Calculated properties

hybrid DFT (HSE06) predicts that Hg$_{3}$S$_{2}$Te (P6$_{3}$mc, No. 186) (at the lattice parameters of Cd$_{3}$S$_{2}$Te) has a computed band gap E$_{g}$ of 0.0 eV.
DFT (r2SCAN) predicts that TiCoGe (P-62m) (+0.8% uniaxial strain along [0001]) has a net magnetic moment μ of 0.2 μB per atom.
evGW0@PBEsol predicts that CO$_{2}$ (carbon dioxide) (P4$_{2}$/mnm, No. 136) (at a pressure of 1 GPa) has a computed min. direct gap of 11.44 eV.
DFT-LDA predicts that SrTaBr$_{7}$ (P2$_{1}$/m, No. 11) (remark: doubtful) has an electron effective mass m* of 2.70 m0.
PET-OMat-S (machine-learned potential) predicts that Ru$_{2}$Co$_{5}$Ni$_{3}$ (P3m1, No. 156) has a shear modulus (VRH average) of 96.64 GPa, a VRH Young's modulus of 249.8 GPa, an elastic stiffness constant C$_{11}$ of 350.3 GPa, an elastic stiffness constant C$_{12}$ of 150.2 GPa, an elastic stiffness constant C$_{13}$ of 115.9 GPa and an elastic stiffness constant C$_{33}$ of 341.5 GPa.
MS-B86bl gives C$_{8}$H$_{10}$N$_{2}$O$_{6}$ (P1, No. 1) (at a pressure of 3 GPa) (remark: doubtful) an electron effective mass m* of 4.16 m0.
SevenNet-l3i5 (machine-learned potential) gives La$_{4}$Pd$_{5}$In (P4/mmm, No. 123) (remark: without LO-TO splitting) a maximum zone-center phonon frequency (no LO-TO splitting) of 129 cm^-1.
HSE06+D3(BJ) gives C$_{8}$H$_{8}$N$_{2}$O$_{2}$ (C2/c, No. 15) (at a pressure of 3 GPa) a computed min. direct gap of 3.561 eV.
LDA (VWN) gives Hf4BP3 (Pm-3m) (at 4.5 GPa) a DOS near E$_{F}$ (about ±0.2 eV) of 0.359 states/eV per atom.
Experimentally, unstrained TaP (I41md) has a band gap of 0 eV (metallic, no gap). SCAN gives TaP (tantalum phosphide) (I4$_{1}$md, No. 109) (biaxially strained by -3% in the (100) plane) a computed band gap E$_{g}$ of 0.0 eV.
DFT (r2SCAN) predicts that Ru2Ni (Cmcm) (remark: without LO-TO splitting) has a maximum zone-center phonon frequency (no LO-TO splitting) of 243 cm^-1.
rev-vdW-DF2 predicts that InS (indium monosulfide) (P6$_{3}$/mmc, No. 194) has a harmonic average of the effective mass of holes over crystal directions of 0.226 m0.
r²SCAN+rVV10 gives Hf$_{2}$RuIr (Fm$\bar{3}$m, No. 225) a volume per atom of 17 A^3/atom.
SevenNet-0 (machine-learned potential) predicts that Ni$_{2}$AgS$_{4}$ (Fd$\bar{3}$m, No. 227) has a longitudinal sound speed in the polycrystalline material of 4.969 km s⁻¹, a transverse sound velocity v$_{t}$ of the polycrystalline aggregate of 1.987 km s⁻¹ and a θ$_{D}$ from elastic constants of 260.0 K.
r²SCAN+rVV10 gives WMnSe$_{4}$ (C2/m, No. 12) a DOS near E$_{F}$ (about ±0.2 eV) of 0.504 states/eV per atom, a degree of spin polarisation around E$_{F}$ of 9.15 % and a maximum local spin moment of 3.305 Bohr magnetons.
rev-vdW-DF2 predicts that Se (selenium) (C2/c, No. 15) has an electron effective mass m* of 0.63 m0.